{"formula": "Pb₄STe₃", "sg": "C2/m", "case": "uniaxial [010] strain of +1.5%", "xc": "r2SCAN0", "theoretical E_gap [eV]": 1.82}
{"formula": "AlNSc₃", "sg": "P6₃/mmc", "xc": "MS-PBEl", "ΔH_f [eV/atom]": -0.93}
{"formula": "Ca3Cu2Zn2P4", "sg": "P-3m1", "case": "-4.5% uniaxial strain along [0001]", "measured": "unstrained Ca3Cu2Zn2P4 (P-3m1): volume = 18.71 Å³/atom (diffraction)", "xc": "PET-MAD-S 1.6 (machine-learned potential)", "volume [Å^3/atom]": 18.1}
{"formula": "CuIr₂", "sg": "P-3m1", "xc": "DFT (PBEsol)", "lowest optical phonon frequency at Γ (imaginary shown as negative) [cm⁻¹]": 110.1, "ab-plane electron-phonon resistivity at 300 K [μΩ cm]": 6.211, "phonon resistivity ρ_ph parallel to c at T = 300 K [μΩ cm]": 5.224, "electron-phonon coupling constant λ": 0.265, "electron mean free path (EMFP) at 300 K [nm]": 10.82}
{"formula": "FeGeRuTi", "sg": "F-43m", "case": "uniaxial [001] strain of +1.5%", "xc": "hybrid DFT (HSE06)", "theoretical E_gap [eV]": 1.29}
{"formula": "HfS₂", "sg": "P2₁/c", "xc": "hybrid DFT (HSE06)", "theoretical smallest direct gap [eV]": 2.029}
{"formula": "Au₂LiNaPb₂Te₄", "sg": "P2", "case": "uniaxial [100] strain of -3%", "xc": "hybrid DFT (HSE06)", "volume [Å^3/atom]": 31.0}
{"formula": "Hf₂PdW", "sg": "P4/mmm", "case": "uniaxial [110] strain of +4.5%, laterally clamped", "xc": "DFT (LDA)", "density of states within about 0.2 eV of the Fermi energy [states/eV per atom]": 0.750, "mean magnitude of the group velocity on the Fermi surface [10⁵ m/s]": 3.950}
{"formula": "Ti2TaSn", "sg": "Cmcm", "xc": "rev-vdW-DF2", "density of states within about 0.2 eV of the Fermi energy [states/eV per atom]": 0.890}
{"formula": "InN₄Sc₂Y", "sg": "Cmmm", "xc": "TASK", "theoretical E_gap [eV]": 1.55}
{"formula": "Mo₈Pd", "sg": "I4/mmm", "xc": "BLYP", "density of states within about 0.2 eV of the Fermi energy [states/eV per atom]": 0.983}
{"formula": "Al₅As₂InP₄", "sg": "P3m1", "xc": "GW (G0W0@PBEsol)", "theoretical smallest direct gap [eV]": 2.054}
{"formula": "tetragonal O₃SrTi", "sg": "I4/mcm", "case": "sheared by +3.6% between the [110] and [001] axes", "xc": "rigid-ion Morse (force field)", "remark": "doubtful", "elastic strain energy [meV per atom]": 6.164, "σ_shear [GPa]": 4.548}
{"formula": "AsCo₄La₂Sb₃", "sg": "Amm2", "xc": "hybrid DFT (HSE06)", "remark": "doubtful: it relaxed to a cell whose proportions differ from the given one's by over 8%", "density of states within about 0.4 eV of the Fermi energy [states/eV per atom]": 0.342, "DOS spin polarization near E_F [%]": -2.35, "largest atomic spin magnetic moment [μ_B]": 1.896, "excess enthalpy over a mechanical mixture of I4/mmm LaCo₂As₂ and I4/mmm LaCo₂Sb₂ [meV per atom]": -14.14}
{"formula": "AlAs₂Ga₃Sb₂", "sg": "Pmm2", "xc": "optPBE-vdW", "Θ_D (elastic) [K]": 277.3}
{"formula": "MoRhTa₂", "sg": "P4/mmm", "xc": "DFT (r2SCAN)", "theoretical E_gap [eV]": 0.00}
{"formula": "AlBi₂GaO₆", "sg": "Cm", "xc": "DFT (PBEsol)", "ε_∞ (isotropic average)": 5.639, "directionally averaged long-wavelength refractive index": 2.375}
{"formula": "Zr2TiPtSi4", "sg": "Pm", "case": "on the lattice of Zr2TiNiSi4", "xc": "DFT (PBEsol)", "intrinsic resistivity at 300 K [μΩ cm]": 62.6}
{"formula": "BaIn₂", "sg": "P6₃/mmc", "xc": "hybrid DFT (HSE06)", "theoretical E_gap [eV]": 0.00}
{"formula": "AuIn₅La", "sg": "P4/mmm", "xc": "DFT (LDA)", "theoretical E_gap [eV]": 0.00}
{"formula": "AlCHf₂", "sg": "C2/m", "xc": "optB88-vdW", "density of states within about 0.4 eV of the Fermi energy [states/eV per atom]": 0.310}
{"formula": "Al₆CoPd₄Ru", "sg": "I4/mmm", "xc": "hybrid DFT (HSE06)", "bulk modulus K [GPa]": 177}
{"formula": "LaTiN2", "sg": "P4/mmm", "xc": "RPA@r2SCAN", "ΔH_f [eV/atom]": -1.31}
{"formula": "AlCu3", "sg": "R-3m", "xc": "r2SCAN+D4", "density of states within about 0.4 eV of the Fermi energy [states/eV per atom]": 0.289}
{"formula": "AlAsInP", "sg": "Pmm2", "xc": "rSCAN", "theoretical E_gap [eV]": 1.49}
{"formula": "Cl₆Rb₂Zr", "sg": "R-3", "xc": "DFT (PBEsol)", "ε_∞ (isotropic average)": 3.063, "directionally averaged long-wavelength refractive index": 1.750, "extraordinary minus ordinary refractive index": 0.000}
{"formula": "ilmenite NaNbO₃", "measured": "volume = 12.83 Å³/atom (diffraction)", "xc": "AM05", "volume [Å^3/atom]": 13.1}
{"formula": "Ge4SeTe3", "sg": "Cmmm", "xc": "PET-MAD-S 1.6 (machine-learned potential)", "lowest optical phonon frequency at Γ (imaginary shown as negative) [cm⁻¹]": -118.4}
{"formula": "CsIn₂O₂Rb", "sg": "Cm", "xc": "DFT (r2SCAN)", "lowest optical phonon frequency at Γ (imaginary shown as negative) [cm⁻¹]": 49.79, "ε_∞ (isotropic average)": 5.048, "directionally averaged long-wavelength refractive index": 2.247}
{"formula": "As₂Cu₃KRb₂", "sg": "R-3m", "xc": "DFT (PBEsol)", "volume [Å^3/atom]": 25.7}
{"formula": "GeRu₅", "sg": "P-3m1", "xc": "DFT (PBEsol)", "density of states within about 0.2 eV of the Fermi energy [states/eV per atom]": 1.159}
{"formula": "CdPb₄S₃Se₂", "sg": "R3m", "xc": "DFT (r2SCAN)", "remark": "without LO-TO splitting", "highest-frequency Γ mode without LO–TO splitting [cm⁻¹]": 235}